Computed values

AlIn2NSb2 in I-4m2
functional: LDA
volume: 25.0 Å³ per atom

GaAlSeS in P3m1
functional: PET-MAD-S 1.6+D3(BJ) (machine-learned potential)
volume: 22.8 Å³ per atom

ordered Mg0.4Cd0.2Zn0.4Te in R3m
functional: r²SCAN
lowest q = 0 optical phonon frequency ν_opt (minus sign if imaginary): 22.33 cm^-1

TiRu2 intermetallic in Cmcm
functional: PBEsol
average DOS within approximately ±0.2 eV of the Fermi level: 1.155 states/eV per atom
ρ_0λ averaged over transport directions: 8.996 10⁻¹⁶ Ω m²

tin molybdenum telluride SnMoTe4 in Cm
functional: HISS+SOC
average DOS within approximately ±0.2 eV of the Fermi level: 0.400 states/eV per atom

cinnabar-phase cadmium telluride, uniaxial [1-100] strain of -0.5%
functional: HSE06
volume: 31.3 Å³ per atom
measured: unstrained CdTe (F-43m): volume = 34.01 Å³/atom (diffraction)

Ti4AsN2S in P-6m2
functional: LDA
average DOS within approximately ±0.2 eV of the Fermi level: 0.323 states/eV per atom

MoW2S5Se in Cm
functional: HSE06+D3(BJ)
computed band gap: 1.27 eV

WK3O3F3 in R3
functional: r2SCAN+D3(BJ)
lowest q = 0 optical phonon frequency ν_opt (minus sign if imaginary): 70.55 cm^-1
average electronic part of the relative permittivity: 2.377
directionally averaged long-wavelength refractive index: 1.542
linear birefringence (e-ray index minus o-ray index): -0.065

CdZn2Ga intermetallic in P4/mmm, with the lattice vectors of AuZn2Ga
functional: r²SCAN
average distance from each atom to its closest neighbor: 2.541 Å
average Cd-site bond length (10 nearest neighbors): 2.776 Å

ordered AlP0.25As0.25Sb0.5 in I-4
functional: BEEF-vdW
E_f: -0.33 eV atom⁻¹

HfZrGa intermetallic in P6_3/mmc
functional: PBEsol
E_f: -0.43 eV atom⁻¹